Calculated properties

| crystal | space group | system | functional | result | measured |
|---|---|---|---|---|---|
| α-LiBi (201) | - | - | r2SCAN+rVV10 | specific surface energy 0.52 J m-2 | - |
| Mn2VGa | Fm-3m, No. 225 | - | r2SCAN | magnetic moment per atom 1.11 μB/atom | net moment = 0.47 μB/atom (at 5 K, on a polycrystal) |
| Cs3Cu3P2 | R-3m | - | r2SCAN | heat of formation -0.39 eV/atom | - |
| neodymium scandate | Pnma, No. 62 | - | Boltzmann equation in r2SCAN | coherence fraction κC/(κP + κC) at 300 K from r2SCAN BTE calculations 7.93 %; max/min LTC anisotropy at 300 K (DFT-r2SCAN + BTE) 1.13; minimum principal component of κph(300 K) from the BTE at the r²SCAN level 4.96 W/m-K; mode-averaged phonon linewidth normalized by frequency at 300 K with the r2SCAN meta-GGA 2.4 %; lattice thermal conductivity (κxx + κyy + κzz)/3 at 300 K in r2SCAN 5.21 W/m-K | - |
| BaW4O12 | Im-3m, No. 229 | temperature: 300 | Boltzmann equation in the hybrid HSE06 | mean frequency-normalised phonon linewidth at 300 K from HSE06 Boltzmann transport 1.41 %; κC/(κP + κC) at 300 K (phonon BTE, HSE06) 4.74 % | - |
| RaIn2P2 | P6_3/mmc, No. 194 | - | r2SCAN+rVV10, without spin-orbit coupling, over all directions | effective mass of electrons 0.07 m_e | - |
| Os3Ge7 (211) | Im-3m, No. 229 | - | r2SCAN | E_vac − EF 4.60 eV | - |
| Co5Pt | C2/m | - | r2SCAN | atomic volume 11.7 Å³ per atom | - |
| LaY3S6 | R-3 | - | r2SCAN+rVV10 | heat of formation -2.35 eV/atom | - |
| Ca2TiWO6 | P2_1/c, No. 14 | gap: HSE06, wavelength: 470, thickness: 500 | r2SCAN+U with independent particles and HSE06's gap, at long wavelengths | static refractive index in the independent-particle approximation 2.67; Δn(ω→0) in the IPA 0.109 | - |
| Ca4In3Ge4 | C2/m | (11-2) surface | r2SCAN+rVV10 | specific surface energy 0.76 J m-2 | - |
| Cs2TeSe3 (001) | P2_1/c, No. 14 | - | r2SCAN+rVV10 | specific surface energy 0.16 J m-2 | - |
| Sr2La2O5 | Cmce, No. 64 | - | a thermal average over PBEsol's bands (fitted to HSE06's) | n-type conductivity effective mass from HSE06 bands 1.154 m_e | - |
| TaW3 (110) | Immm, No. 71 | - | r2SCAN+rVV10 | specific surface energy 4.16 J m-2 | - |
| Zn2Sn2SbP3 | P222_1, No. 17 | - | r2SCAN | magnetic moment per atom 0.00 μB/atom | - |
| wurtzite cadmium sulfide | P6_3mc, No. 186 | - | a calculation of effective masses (r2SCAN on HSE06's structure, without spin-orbit coupling) | splitting between the spin-up and spin-down conduction band minima 0.00 eV; splitting between the lowest and next conduction bands at the conduction band minimum 1.59 eV; minimum energy spacing between the highest and second-highest valence bands near the band edge 0.00 eV; lowest hole effective mass in any crystal direction 1.18 m_e; highest hole effective mass in any crystal direction 1.45 m_e; energy separation between the VBM and the opposite-spin valence band edge 0.00 eV | hole mass = 0.8 m_e (wurtzite) |
| molybdenum | - | no spin | r2SCAN | heat of formation 0.00 eV/atom | - |
| Sc3Ir3Ge2B | P-62m, No. 189 | - | r2SCAN | logarithmic average phonon frequency ω_log in r2SCAN 14.4 meV; r2SCAN London penetration depth λL in the clean limit 49 nm; clean-limit coherence length (r2SCAN) 471 nm; relative spread of the superconducting gap Δk across the Fermi surface in r2SCAN 51 %; twice the first moment of the Eliashberg function α²F(ω) in r2SCAN 250 meV² | - |
| TmHgO (103) | P4/nmm, No. 129 | - | r2SCAN | E_vac − EF 3.28 eV | - |
| Er5Al | C2/m | - | Meep, on r2SCAN+rVV10 | wire-grid polarizer extinction ratio at 365 nm 25.5 dB; WGP transmission T (λ = 365 nm) 67 % | - |
| PbCu2CdSeS3 | Cm | - | r2SCAN | atomic volume 22.9 Å³ per atom | - |
| Sr2Ag3In | Cm | (11-2) surface | r2SCAN | specific surface energy 0.63 J m-2 | - |
| Al2Te5 (20-1) | C2/m, No. 12 | - | r2SCAN+rVV10 | specific surface energy 0.14 J m-2 | - |
| indium(III) selenide | Cc, No. 9 | - | Boltzmann equation in r2SCAN+rVV10 | coherence fraction κC/(κP + κC) at 300 K from r2SCAN BTE calculations 3.92 %; max/min LTC anisotropy at 300 K (DFT-r2SCAN + BTE) 1.63; minimum principal component of κph(300 K) from the BTE at the r²SCAN level 1.69 W/m-K; mean ratio of phonon line width to phonon frequency at 300 K (DFT-BTE, r2SCAN) 1.60 %; average κL at 300 K (BTE, r2SCAN) 2.23 W/m-K | In2Se3 (α): thermal conductivity = 1.05 W/(m K) (300 K) |